DFT-LDA predicts that YTaO4 (space group P21) (remark: doubtful: it includes the strain energy of another functional's geometry) has an enthalpy of formation of -3.6 eV atom⁻¹. Experimentally, YTaO4 (M' monoclinic, P2/c) has a formation enthalpy of -2067 kJ/mol (powder, 298 K, oxide melt solution calorimetry with literature oxide enthalpies).

DFT-LDA predicts that the (001) surface of B20 nickel monosilicide (space group P213, no. 198) (film thickness 6.7 Å) (remark: doubtful: it includes the strain energy of another functional's geometry) has a surface energy of 1.4 J/m^2.

DFT (PBEsol) predicts that potassium nickel selenide (KNi2Se2) (space group I4/mmm, no. 139) has a unit cell dimension a of 3.876 Å, a unit-cell edge length c of 12.81 Å, a ρ of 5.428 g/cc, a mean nearest-neighbor separation of 2.542 Å and a smallest interatomic separation of 2.347 Å. Experiment gives it a = 3.909, c = 13.412 Å (300 K, diffraction).

optB88-vdW predicts that the (010) surface of TaNbP2 (space group Pc) (14.1 Å film) (remark: doubtful: it includes the strain energy of another functional's geometry) has a surface energy of 2.5 J/m^2.

HSE06@PBE gives the (100) surface of Al5PAs4 (space group I-4, no. 82) (film thickness 4.5 Å) an IP of 6.0 eV.

DFT-LDA gives the (100) surface of Co2GeSi (space group P21) (13.6 Å film) an electron work function of 4.8 eV.

DFT-LDA predicts that the (110) surface of CsCl (cesium chloride) (space group Pm-3m, no. 221) (film thickness 8.4 Å) has a surface energy of 0.2 J/m^2.

r2SCAN+rVV10 gives hafnium molybdenum selenide (HfMoSe4) (space group P-3m1, no. 164) a density of states within about 0.4 eV of the Fermi energy of 0.138 states/eV per atom.

r2SCAN+D3(BJ) gives the (0001) surface of beta-silicon nitride (film thickness 7.3 Å) an IP of 6.0 eV.

DFT (PBEsol) gives a (100) thin film of MgSiO3 (magnesium metasilicate) (thickness: approx. 12 Å, indexing: ordered cell, substitution: S for outermost O) a conduction band minimum below the vacuum level of 3.4 eV.

PBE+D3(BJ) predicts that an Al_In center (site 1 of 4) in In4TeSe2S (space group P3m1, no. 156) (sublattice concentration 1/16) has a substitution energy of -0.3 eV.

SevenNet-l3i5 (machine-learned potential) gives the (110) surface of MoNi (space group P4/mmm) (5.5 Å film) a surface energy of 2.2 J/m^2.

TPSS gives a v_Si[0] center (next to 2 Ge and 2 Si) in GeSi3 (space group P2/m, no. 10) (supercell size: 32 atoms, chemical potential limit: Si-rich) (remark: doubtful: it includes the strain energy of another functional's geometry) a defect formation enthalpy ΔHf of 2.7 eV.

DFT (PBEsol) gives the (010) surface of yttrium aluminum oxide (Y3AlO6) (space group Cm, no. 8) (film thickness 3.5 Å) a surface energy of 0.9 J/m^2.

DFT-LDA predicts that the Ti-Re-Fe-Co compound TiReFeCo (space group P4mm, no. 99) has an enthalpy of formation of -0.1 eV atom⁻¹.

revPBE predicts that a Sn_Al center in LaAlO3 (lanthanum aluminate) (space group I4/mcm, no. 140) (sublattice concentration 1/8) (remark: doubtful: it includes the strain energy of another functional's geometry) has a substitution energy of 7.7 eV.